Calculated properties

NiPtFe2 in P4/mmm, 4 + 4 superlattice; LDA (VWN); magnetic moment 1.62 Bohr magnetons per atom
Fe2Pd in I4/mmm; revTPSS; magnetic moment 2.00 Bohr magnetons per atom
Co8PdRu in P2/m, SL with (m, n) = (1, 1); optB86b-vdW; magnetic moment 1.31 Bohr magnetons per atom
Co in Fm-3m; r2SCAN; magnetic moment 1.84 Bohr magnetons per atom; vs expt.: saturation moment per atom = 1.75 μB (fcc)
HfMoO8V2 in C222, SL with (m, n) = (1, 1); r2SCAN; magnetic moment 0.33 Bohr magnetons per atom
MnCrRhCo in P4/mmm, 2 + 2 superlattice; LDA; magnetic moment 1.69 Bohr magnetons per atom
CrN2Ti in P4/nmm, SL with (m, n) = (2, 2); PBEsol (remark: not the ground state); magnetic moment 0.57 Bohr magnetons per atom
Al4CoCu2Ni in P4/mmm, SL with (m, n) = (1, 1); PW91; magnetic moment 0.06 Bohr magnetons per atom
CrMoNi6 in P21/m, 2 + 2 superlattice; PBEsol (remark: not the ground state); magnetic moment 0.17 Bohr magnetons per atom
Bi2MnTe4, 2D slab, bilayer, 0° twist, Te atop Bi; PBE+D3(BJ); magnetic moment 0.71 Bohr magnetons per atom
chromium disulfide in I-42d; TPSS; magnetic moment 0.67 Bohr magnetons per atom
Al2GaSb4Ti in P-4m2; r2SCAN; magnetic moment 0.12 Bohr magnetons per atom
SSeV, 2D slab, bilayer, one layer rotated by 180°, Se directly above V; LDA; magnetic moment 0.00 Bohr magnetons per atom
EuCd2As2 in P-3m1; PBE; magnetic moment 1.39 Bohr magnetons per atom; vs expt.: saturation moment per atom = 1.42 μB (trigonal layered, in a saturating field, 2 K, SQUID magnetisation)
GeO4V in P-421m, SL with (m, n) = (2, 2); r2SCAN; magnetic moment 0.17 Bohr magnetons per atom
CoCu2NiTi4 in P4mm, SL with (m, n) = (1, 1); MS2; magnetic moment 0.17 Bohr magnetons per atom
Co2Fe2NiPd in P3m1, SL with (m, n) = (2, 2); PBEsol; magnetic moment 1.56 Bohr magnetons per atom
rock-salt chromium nitride; vdW-DF-C09 (remark: not the ground state); magnetic moment 0.93 Bohr magnetons per atom
CoIr in R-3m, 1 + 1 superlattice; AM05 (remark: not the ground state); magnetic moment 0.95 Bohr magnetons per atom
Ni in Fm-3m; PBEsol; magnetic moment 0.62 Bohr magnetons per atom; vs expt.: saturation moment per atom = 0.6 μB (bulk)
CoBr2, sheet, two layers, turned 180°, Br over a deeper Br; LDA (VWN); magnetic moment 1.00 Bohr magnetons per atom
CoIrPt in P3m1; r2SCAN (remark: not the ground state); magnetic moment 0.91 Bohr magnetons per atom
CoMnO6Ru2 in R3, SL with (m, n) = (1, 1); PBE (remark: not the ground state; doubtful); magnetic moment 0.43 Bohr magnetons per atom
CuFePt2 in P4/mmm; PW91 (remark: not the ground state); magnetic moment 1.03 Bohr magnetons per atom
Co2Ni3Pt3 in Pmmm; revPBE; magnetic moment 0.90 Bohr magnetons per atom
rutile VO2 in P42/mnm; LAK; magnetic moment 0.33 Bohr magnetons per atom
SrFeO2 in P4/mmm; PBEsol; magnetic moment 0.74 Bohr magnetons per atom
CoNiPd in P3m1; r2SCAN; magnetic moment 0.99 Bohr magnetons per atom
manganese disulfide, 2D slab; HSEsol (remark: not the ground state); magnetic moment 1.00 Bohr magnetons per atom
bcc Fe in Im-3m; revPBE; magnetic moment 2.12 Bohr magnetons per atom; vs expt.: saturation moment per atom = 2.216 μB (extrapolated to 0 K)
CoCu3NiPt in P3m1, SL with (m, n) = (1, 1); WC; magnetic moment 0.38 Bohr magnetons per atom
BrClNi, 2D slab, bilayer, one layer rotated by 180°, Cl directly above Br; MS2; magnetic moment 0.67 Bohr magnetons per atom